Simulation summary

Calculations on Ru3WO8 in Immm with HISS (remark: doubtful) yield a calculated band gap of 1.17 eV.
With HSE06, we obtain for LaLuNb2O8 in I-4 a calculated band gap of 5.64 eV.
Calculations on CdIn2SnO6 in R3 (uniaxial strain ε = +3% along [1-100]) with LDA yield a calculated band gap of 0.83 eV.
With HSE06, we obtain for VAu4 in I4/m (remark: not the ground state) a calculated band gap of 0.00 eV.
Calculations on GaBP2 in P3m1 (+2% uniaxial strain along [1-100]) with MS-PBEl (remark: doubtful: the cell may not be fully relaxed) yield a calculated band gap of 0.67 eV.
With PBEsol, we obtain for Au3VS2Te2 in Cmm2 a calculated band gap of 0.39 eV.
With r²SCAN, we obtain for Ba2In3Sn in Cm a calculated band gap of 0.00 eV.
With PBEsol, we obtain for Y6Co4NiPd in I4/mmm (uniaxial strain ε = -2.4% along [100]) a calculated band gap of 0.00 eV.
Calculations on NaLa2TaO6 in R3 with r²SCAN+D3(BJ)-ATM yield a calculated band gap of 4.69 eV.
With vdW-DF-cx, we obtain for TaNb2Au3 in P4/mmm a calculated band gap of 0.00 eV.
Calculations on B2 RuGa in Pm-3m with LDA yield a calculated band gap of 0.00 eV.
Calculations on ordered CaI0.5Cl1.5 in Cm with HSE06 yield a calculated band gap of 5.32 eV.
Calculations on ScTaO4 (scandium tantalate) in I41/amd with HSE06 yield a calculated band gap of 5.62 eV.
With r²SCAN, we obtain for CaZr2Ag2 in I4/mmm a calculated band gap of 0.00 eV.
With RS-DDH, we obtain for Sn3O4 in P21/c a calculated band gap of 2.79 eV. Experimentally, Sn3O4 (P21/c) has a band gap of 2.46 eV (powder, nanostructure, UV-vis diffuse reflectance).
With B3LYP, we obtain for LuO2 in C2/m a calculated band gap of 6.21 eV.
With HSE06, we obtain for Al2O3 (aluminium oxide) in R3m ((10-10) in-plane biaxial strain of +1.2%) a calculated band gap of 5.96 eV. Experimentally, unstrained Al2O3 (phase not stated) has a band gap of 8.7 eV.
With HSE06, we obtain for Sr2SnS4 in Ama2 a calculated band gap of 3.64 eV.
Calculations on Ta2Te in P4/nmm with r²SCAN+rVV10 yield a calculated band gap of 0.00 eV.
Calculations on ZnFeSb in P4/nmm (lattice parameters set to CuFeSb values) with HSE06 yield a calculated band gap of 0.00 eV.
Calculations on ordered Sn0.5Si0.5O2 in Cmmm (uniaxial strain ε = +2% along [001]) with RS-DDH yield a calculated band gap of 4.67 eV.
With AM05+SOC, we obtain for MgVO2 in C2/m (uniaxial strain ε = +2% along [100]) a calculated band gap of 0.00 eV.
With BLYP, we obtain for tetragonal YNbO4 in I41/a a calculated band gap of 3.80 eV. Experimentally, YNbO4 (C2/c) has a band gap of 4.1 eV.
With optB88-vdW, we obtain for MgCd2HgSSe3 in Pm a calculated band gap of 0.40 eV.